Simulation summary

* AlTlBr4 (C2/m), two-dimensional structure, 1-layer slab: vdW-DF-cx (remark: doubtful: it includes the strain energy of another functional's geometry) E_f -1.17 eV per atom
* Ta6C2N (P312): PBEsol electronic density of states near the Fermi level (within about 0.2 eV) 0.309 states/eV per atom
* SrCa2AsBr3 (P4/mmm): LDA V/N 29.3 Å^3/atom
* A15 triniobium aluminide: r²SCAN V/N 17.4 Å^3/atom
* MgIn2Se4 (R-3m), neutral Se vacancy (3-fold site), 28-atom cell: PBE0@PBE theoretical maximum bandgap in the neighbourhood of the Fermi energy 1.769 eV, theoretical E_LUMO − E_HOMO 1.769 eV
* CrNaSe2 (R-3m): PBEsol V/N 20.2 Å^3/atom [measured: volume 20.50 Å³/atom (300 K, diffraction)]
* diamond-cubic germanium (Fd-3m), (110) slab, 14.3 Å layer with hydrogen surface passivation: PBE ionisation energy 4.35 eV
* Re3Se4Cl (P-1), two-dimensional structure, 1-layer slab: PBE+D3(BJ) cleavage energy 0.44 J/m²
* Ga2Tl2SeTe2S (Pm): PBEsol (remark: doubtful: the cell and its end members may not have kept one structure) Tl2Ga2SeTe3–Tl2Ga2SeS3 mixing energy (Pma2 endmembers as reference) 12.58 meV per atom
* RbCs3O4 (C2): PBEsol crystallographic density D_x 4.638 g/cm3, average distance from each atom to its closest neighbor 2.186 Å, unit cell dimension a 7.584 Å, b-axis lattice constant 7.347 Å, c-axis lattice parameter 7.585 Å, lattice parameter β (conventional cell) 111.8 °
* Ti3CN2 (P-3m1), B substituting for N, 12.5% B: r²SCAN electronic density of states near the Fermi level (within about 0.4 eV) 0.300 states/eV per atom
* In2Ga2SSe3 (P3m1), Si substituting for Ga (next to 1 In and 3 Se), under +1% of biaxial strain in the (0001) plane (on the ordered crystal's own axes), 1 in 8: PET-OMat-S+D3(BJ) (machine-learned potential) ΔE_sub 1.22 eV
* CdGeI4 (Pm), two-dimensional structure, 2L: LDA electron affinity χ 4.33 eV
* Zn2MgS2Se (P3m1): PBEsol+D3(BJ) theoretical band-gap energy 1.72 eV
* Na3As (sodium arsenide) (P63/mmc), neutral H interstitial (H(i)), 24-atom supercell, Na-rich conditions: rSCAN (remark: doubtful: it includes the strain energy of another functional's geometry) formation energy 1.00 eV
* ZrNF (F-43m), (110) surface, 5.5 Å film: HSE06 electron affinity χ 1.84 eV